DFT results

Calculations on the (10-10) surface of Ga5AlN3As3 in P31m (10.7 Å film) with r²SCAN yield a calculated lowest direct bandgap of 0.388 eV.

With HSE06, we obtain for orthorhombic BeHgS2(100) in Pna2_1 (slab thickness = 9.6 Å) a calculated lowest direct bandgap of 2.792 eV.

Calculations on the (100) surface of RbLiCl2 in P4/nmm (11.8 Å film) with r²SCAN yield a calculated lowest direct bandgap of 5.715 eV.

Calculations on a 2D sheet of trigonal La2GeI2 in P-3m1 (1 ML) with HSE06+D3(BJ) yield a calculated lowest direct bandgap of 0.826 eV and a direction-averaged hole mass m_h (harmonic mean) of 0.599 m_e.

Calculations on a 2D sheet of rhombohedral disodium hexachloropalladate in R-3 (2 layers thick) with r2SCAN+D3(BJ) yield a calculated lowest direct bandgap of 1.956 eV.

With PBEsol+D3, we obtain for trigonal MgZn2N2(10-11) in P-3m1 (slab thickness = 10.2 Å) a calculated lowest direct bandgap of 0.321 eV.

With HSE06, we obtain for rhombohedral hexalithium uranate(10-11) in R-3m (slab thickness = 10.3 Å) a calculated lowest direct bandgap of 4.147 eV.

With HSE06, we obtain for a sheet of Ge2AlTaO6 in R3 (1 layer) a calculated lowest direct bandgap of 4.395 eV.

Calculations on the (010) surface of CaAs2 in Pnma (3.8 Å film) with mTASK yield a calculated lowest direct bandgap of 0.700 eV.

With HISS, we obtain for a thin (100)-oriented layer of YAl3O6 (approximately 10 Å thick, indexed in the ordered unit cell, with In on the outermost Al sites) (remark: doubtful: the cells may differ in a second way, such as a distortion that only some of them made, so their differences needn't come from the stated change) a calculated lowest direct bandgap of 3.676 eV.

With r2SCAN+D3(BJ), we obtain for rhombohedral lutetium sesquioxide in R-3c a calculated lowest direct bandgap of 4.603 eV. Experiment gives Lu2O3 (Ia-3) a band gap of 5.5 eV.

With HSE06, we obtain for the (11-20) surface of GaB2P2Sb in P3m1 (3.6 Å film) a calculated lowest direct bandgap of 2.071 eV.

Calculations on a 2D sheet of orthorhombic stannous sulfide in Cmc2_1 (5 layers thick) with HISS yield a calculated lowest direct bandgap of 1.937 eV. Measurements on bulk SnS (alpha-SnS, orthorhombic Pnma) find a smallest direct gap of 1.3 eV (single crystal, 300 K, spectroscopic ellipsometry).

With HISS, we obtain for tetragonal Cs2AgCl7 in I4/mmm a calculated lowest direct bandgap of 2.415 eV.

Calculations on tetragonal Cs5AgBr4(110) in I4/mmm (slab thickness = 3.6 Å) with HSE06 yield a calculated lowest direct bandgap of 2.675 eV.

Calculations on the (100) surface of In2Ga2AlN5 in C2 (7.4 Å film) with PBEsol yield a calculated lowest direct bandgap of 0.498 eV.